Crystal & Symmetry & experimental value & Method & r2SCAN volume at 300 K including vibrational effects [Å³ per atom] \\
\hline
ZrZnGa$_2$ & P4/mmm & - & r2SCAN, at 300 K with vibrations & 16.73 \\
Ba10Bi4O3 & I4/mmm & - & r2SCAN+rVV10, at 300 K with vibrations & 34.38 \\
Zn$_2$SnO$_4$ & P4$_1$22 & - & r2SCAN, at 300 K with vibrations & 11.70 \\
Ti2InN & P63/mmc & - & r2SCAN+rVV10, at 300 K with vibrations & 14.32 \\
Ca$_2$LaSi$_4$ & Immm & - & r2SCAN, at 300 K with vibrations & 23.01 \\
SnAs$_2$ & Pa-3 & - & r2SCAN+rVV10, at 300 K with vibrations & 24.12 \\
Hf4Sn2CN & P-3m1 & - & r2SCAN, at 300 K with vibrations & 17.11 \\
Ba$_4$Nb$_{25}$O$_{40}$ & P2/m & - & r2SCAN, at 300 K with vibrations & 13.17 \\
Sc$_2$PtSi$_3$ & Fmmm & - & r2SCAN, at 300 K with vibrations & 17.54 \\
Ti$_6$Ge$_5$ & Ibam & volume = 16.00 Å³/atom (diffraction) & r2SCAN, at 300 K with vibrations & 16.03 \\
Zr$_5$C$_3$N$_2$ & R-3m & - & r2SCAN, at 300 K with vibrations & 12.80 \\
Ta$_4$Mo$_3$Rh & Pmmm & - & r2SCAN, at 300 K with vibrations & 16.52 \\
BaGe$_4$O$_9$ & P321 & BaGe4O9 (P3): volume = 13.17 Å³/atom (diffraction) & r2SCAN, at 300 K with vibrations & 13.43 \\
MnPd$_2$ & Pnma & - & r2SCAN, at 300 K with vibrations & 15.04 \\